compound	symmetry	system	experiment	method	remark	result
orthorhombic Cu5Ag	No. 65	-	-	PBEsol	-	density of states within about 0.2 eV of the Fermi energy 0.295 states/eV per atom; polycrystalline shear modulus in the Voigt-Reuss-Hill approximation 50.30 GPa; modulus of elasticity (Hill average) 136.3 GPa; Poisson's ratio from the Hill-averaged bulk and shear moduli 0.355; longitudinal sound velocity vl (polycrystalline) 4.825 km/s; transverse acoustic velocity vT in polycrystalline form 2.287 km/s
tetragonal In4Pd	No. 125	(101) surface plane, 4.3 Å thick film	-	PBEsol	-	E_vac − EF 4.1 eV
hexagonal In6Pt4Ba	No. 187	Ga replacing In (12-fold site), 1 out of 18	-	PBEsol	-	density of states within about 0.4 eV of the Fermi energy 0.353 states/eV per atom
FeNi3B2	C2	-	-	AM05	-	density of states within about 0.4 eV of the Fermi energy 0.717 states/eV per atom; DOS spin polarization near EF -25.47 %; maximum site-projected spin moment 1.844 Bohr magnetons
rhombohedral Cu8Ag	No. 148	-	-	r²SCAN	-	atomic volume 12 Å^3/atom
Sn2Si3Ge2C	Pm	-	-	PET-OMat-S (machine-learned potential)	-	longitudinal sound velocity vl (polycrystalline) 5.062 km/s; transverse acoustic velocity vT in polycrystalline form 2.824 km/s; Debye temperature from elastic wave velocities 335.4 K
tetragonal MnScSi	No. 129	(100) surface plane, 7.5 Å thick film	-	HSE06	-	net magnetization 1.0 μB per atom
rhombohedral In6AuAg2Ni3Pd3	No. 146	-	-	PBEsol	-	formation enthalpy -0.2 eV/atom
monoclinic Pt5Ge2	No. 15	(001) surface plane, 11.1 Å thick film	-	PBEsol	-	surface energy γ 1.9 J m⁻²
rhombohedral In2Au4Sb	No. 166	(10-11) surface plane, 15.6 Å thick film	-	PBEsol	-	E_vac − EF 4.6 eV
β-zinc orthoarsenite	-	-	-	r²SCAN	doubtful	hole effective mass (harmonic mean over directions) 3.620 mₑ
Ca2Ni4AlSi3	C222	Pb substituting for Si (4-fold site), 1 in 9	-	r²SCAN+SOC	-	density of states within about 0.4 eV of the Fermi energy 0.593 states/eV per atom
VIr3	P63/mmc	(0001) surface, 8.6 Å film	-	r²SCAN+SOC	-	surface energy γ 2.8 J m⁻²
ScAu4Zn2Al	R-3m	-	-	r²SCAN	-	lattice constant a 4.480 Å; c 23.16 Å
tetragonal BiPd5Mg4	No. 123	-	-	r²SCAN	-	lattice constant a 3.227 Å; c 16.16 Å; D_calc 8.271 g/cm³; average nearest-neighbor distance 2.756 Å; shortest interatomic distance d_min 2.702 Å
TiTaCr4	F-43m	Zr substituting for Ti, 1 in 4	-	PET-MAD-S 1.6 (machine-learned potential)	-	energy of substitution 0.5 eV
orthorhombic Al2NiSc	No. 63	(001) surface plane, 10.0 Å thick film	-	r²SCAN+rVV10	-	surface energy γ 2.3 J m⁻²
orthorhombic PtScMg	No. 62	(001) surface plane, 12.4 Å thick film	-	r²SCAN+SOC	-	density of states within about 0.2 eV of the Fermi energy 0.611 states/eV per atom
trigonal ordered Mg0.125Zn0.875S0.625Se0.375	No. 156	Te replacing S (site 5 of 5), 1 out of 15	-	PBEsol	-	energy of substitution 1.1 eV
rhombohedral B2PSb	No. 160	(11-20) surface plane, 5.2 Å thick film	-	HLE16	-	E_vac − EF 6.4 eV
tetragonal ordered YIr2Ge0.5Si1.5	No. 115	neutral Si self-interstitial, periodic cell with 30 atoms	-	HSE06	-	density of states within about 0.4 eV of the Fermi energy 0.305 states/eV per atom
FeRh2Co	I-4m2	-	-	MACE-MPA-0 (machine-learned potential)	-	incompressibility 210 GPa
trigonal Ga3N2P	No. 156	(11-20) surface plane, 10.2 Å thick film	-	r²SCAN	-	calculated lowest direct bandgap 0.487 eV
monoclinic Al7Rh2Ru5	No. 10	Co replacing Rh, 1 out of 4	-	MACE-MPA-0 (machine-learned potential)	-	energy of substitution 1.2 eV
monoclinic silver(I) sulfite (Ag2SO3)	No. 14	Sb replacing S, 1 out of 8	undoped Ag2SO3 (P21/c): optical gap 3.31 eV (powder, UV-vis diffuse reflectance)	DSH	-	calculated largest energy gap near the Fermi level 2.933 eV; calculated HOMO-LUMO gap 1.342 eV; total magnetic moment per cell 1 Bohr magnetons; maximum site-projected spin moment 0.249 Bohr magnetons
orthorhombic NiTiP	No. 62	Co replacing Ni, 1 out of 8	-	PBEsol	-	energy of substitution -0.2 eV
tetragonal potassium monoferrite (KFeO2)	No. 122	Mn replacing Fe, 1 out of 8	-	r²SCAN	-	total magnetic moment per cell 1 Bohr magnetons; maximum site-projected spin moment 3.670 Bohr magnetons
tetragonal NbTa2TiC4	No. 99	(110) surface plane, 6.6 Å thick film	-	PBEsol	doubtful	density of states within about 0.2 eV of the Fermi energy 0.267 states/eV per atom
tetragonal indium metal (In)	No. 139	substitutional Pt atom, 1 out of 32	-	HISS	-	density of states within about 0.4 eV of the Fermi energy 0.378 states/eV per atom
M-yttrium orthotantalate	-	Ge replacing Ta, 1 out of 4	undoped YTaO4 (C2/c): optical gap 5.0 eV (single crystal, absorption edge from Tauc plots of polarized transmittance)	HSE06	-	calculated largest energy gap near the Fermi level 5.216 eV; calculated HOMO-LUMO gap 0.000 eV; total magnetic moment per cell 1 Bohr magnetons; maximum site-projected spin moment 0.250 Bohr magnetons
α-PbO2	Pbcn	-	a = 4.947, b = 5.951, c = 5.497 Å (diffraction, on the paper's own axes)	r²SCAN	-	lattice constant a 5.045 Å; lattice parameter b 5.949 Å; c 5.479 Å
orthorhombic GaHg2CsTe4	No. 23	(001) surface plane, 4.7 Å thick film	-	rMS-RPBEl	-	electron affinity 2.9 eV